Task: estimate the HSEsol result for rock-salt PbTe(001) (film 16.1 angstroms in thickness).
Answer: VBM depth below vacuum 4.90 eV
Experimentally, PbTe (Fm-3m) has an ionisation energy of 5 eV (photoemission threshold).

Q: What does GGA-PBEsol give for MoHfN2O2(110) (C2/m, No. 12) (film 3.7 angstroms in thickness)?
A: The VBM depth below vacuum is 5.97 eV.

Task: estimate the LDA result for a 2D form of α-GeSe (Pnma, No. 62) (1-layer).
Answer: VBM depth below vacuum 4.78 eV
In the lab, GeSe (orthorhombic (GeS-type, Pnma)) shows an ionisation energy of 5.47 eV (photoemission).

Task: estimate the PBE0@PBE result for a (110)-oriented film of aluminum arsenide (AlAs) (thickness t ≈ 8 Å).
Answer: VBM depth below vacuum 6.15 eV

Task: estimate the rev-vdW-DF2 result for a 2D form of BP (P63/mmc, No. 194) (number of layers: 5).
Answer: VBM depth below vacuum 5.33 eV

Task: estimate the rev-vdW-DF2 result for a 2D form of 2H-MoTe2 (number of layers: 3).
Answer: VBM depth below vacuum 4.88 eV
Experiment gives MoTe2 (P63/mmc) an ionisation energy of 4.9 eV ((0001) face, photoemission).

Task: estimate the GGA-PBEsol result for a (110)-oriented film of cadmium telluride (CdTe) (approximately 9 Å thick, with S on the outermost Te sites).
Answer: VBM depth below vacuum 5.54 eV

Q: What does r²SCAN give for CsNC(010) (Amm2, No. 38) (film 8.6 angstroms in thickness)?
A: The VBM depth below vacuum is 5.96 eV.